Calculated properties

As measured, NbS2 (2H, P63/mmc) at ambient pressure has a band gap of 0 eV (a metal, no gap). Within rSCAN, niobium(IV) sulfide (space group P-6m2, no. 187) (under an applied pressure of 4 GPa) is found to have a calculated E_gap of 0.00 eV. Experiment gives Nb2Se3 (P21/m) a band gap of 0 eV (a metal, no gap). Nb₂Se₃ (space group P2₁/m, no. 11) was studied in HISS, where its calculated E_gap equals 0.00 eV. orthorhombic perovskite bismuth indate (space group Pna2₁, no. 33) (+1.6% uniaxial deformation along [010]) was studied in HSE06, where its calculated E_gap equals 4.17 eV. Within HSE06, H₆IrLa (space group R-3m, no. 166) (at the lattice parameters of LaCrH₆) is found to have a calculated E_gap of 3.48 eV.